Q: What does LDA give for Al4InSb3As2 (I-4m2, tetragonal)?
A: The volume per atom is 27.2 Å3/atom.

Q: What does AM05 give for chalcopyrite lithium aluminum telluride?
A: The volume per atom is 30.1 Å3/atom.

Q: What does SevenNet-l3i5 (machine-learned potential) give for LuGeBi (Cmcm, orthorhombic) (remark: without LO-TO splitting)?
A: The highest optical phonon frequency at Γ is 147 cm^-1.

Task: estimate the HSE06+D3 result for SiF4 (I-43m).
Answer: mass density 2.166 g/cm3, mean nearest-neighbour distance 1.564 Å, minimum first-shell distance around Si 1.564 Å and longest Si bond length in the first coordination shell 1.564 Å
Experiment gives SiF4 (I-43m) a density of 2.12 g/cm³ (cubic).

Task: estimate the LDA result for AsS2 (C2/m, monoclinic) (keeping the SbS2 lattice) (remark: without LO-TO splitting).
Answer: highest optical phonon frequency at Γ 452 cm^-1

Q: What does r2SCAN give for the mercury bismuth antimonide Hg4BiSb7 (P3m1, trigonal)?
A: The formation enthalpy is 0.04 eV/atom.

Task: estimate the r2SCAN+rVV10 result for the lanthanum scandium aluminum oxide La2ScAlO6 (R-3, rhombohedral) (remark: doubtful).
Answer: average electron effective mass 2.04 m0

Task: estimate the HSE06 result for Au9CdIn2 intermetallic (P-3m1, trigonal) (remark: without LO-TO splitting).
Answer: highest optical phonon frequency at Γ 135 cm^-1

Task: estimate the r2SCAN result for the barium bismuth oxide Ba5Bi2O2 (P4/mmm, tetragonal).
Answer: formation enthalpy -1.90 eV/atom

Q: What does LDA give for RhNi3Al4 intermetallic (Im-3m, cubic) (remark: without LO-TO splitting)?
A: The highest optical phonon frequency at Γ is 388 cm^-1.

Task: estimate the DD-r2SCANH+SOC result for gallium vanadate (GaVO4) (P2/c, monoclinic).
Answer: computed band gap E_g 3.10 eV

Q: What does EV93 give for CuZn2AlTe4 (I-42m)?
A: The computed band gap E_g is 1.58 eV.

Q: What does HSE06 give for Zn3CdS4 (P-43m)?
A: The computed band gap E_g is 2.96 eV.
Measurements on Cd0.25Zn0.75S (alloy, P63mc) find a band gap of 3.2 eV (film, optical absorption).

Q: What does HSE06 give for MoTa2W3 (P2/m)?
A: The electronic DOS in a window of about ±0.2 eV centered on the Fermi energy is 0.415 states/eV per atom.

Q: What does PBEsol+SOC give for Pd2PtCu intermetallic (P4/mmm, tetragonal)?
A: The wavenumber of the lowest-lying optical phonon at the Brillouin zone centre (negative if imaginary) is 104.5 cm^-1.

Task: estimate the PBEsol result for Mg5SSeTe3 (R3m, rhombohedral).
Answer: volume per atom 29.5 Å3/atom

Task: estimate the MACE-MPA-0 (machine-learned potential) result for the strontium iridium cobalt boride SrIrCoB2 (I-4m2, tetragonal).
Answer: single-crystal elastic constant C44 25.32 GPa, Poisson's ratio (Hill) 0.258, isotropic aggregate V_P 4.411 km/s, polycrystalline shear wave velocity 2.520 km/s and elastic-constant Debye temperature T_D 334.9 K

Q: What does HSE06 give for the strontium manganese antimonide SrMn2Sb2 (P-3m1, trigonal) ((0001) in-plane biaxial strain of +2%, no out-of-plane cell relaxation) (remark: not the ground state; doubtful: it relaxed to a cell whose proportions differ from the given one's by over 8%)?
A: The net spin moment is 2.00 Bohr magnetons per atom.

Q: What does EAM (force field) give for Au3Ag2 (C2/m) (+2.4% biaxial strain in the (001) plane)?
A: The volume per atom is 17.0 Å3/atom.

Task: estimate the PBEsol result for the zirconium vanadium nitride Zr2VN3 (Immm, orthorhombic).
Answer: net spin moment 0.20 Bohr magnetons per atom

Task: estimate the LDA result for Sr2Fe2OS2Cl2 (I4/mmm).
Answer: net spin moment 0.88 Bohr magnetons per atom

Task: estimate the PET-OMat-S (machine-learned potential) result for MgC2 (P42/mnm) (+0.5% biaxial strain in the (001) plane).
Answer: strain-induced change in total energy 0.443 meV atom⁻¹ and mean in-plane normal stress in the tension-positive convention 1.089 GPa

Task: estimate the LDA result for RhPdZnAl intermetallic (P4mm, tetragonal) (remark: without LO-TO splitting).
Answer: highest optical phonon frequency at Γ 339 cm^-1

Task: estimate the HSE06 result for Zn4SSeTe2 (P3m1, trigonal).
Answer: average electron effective mass 0.16 m0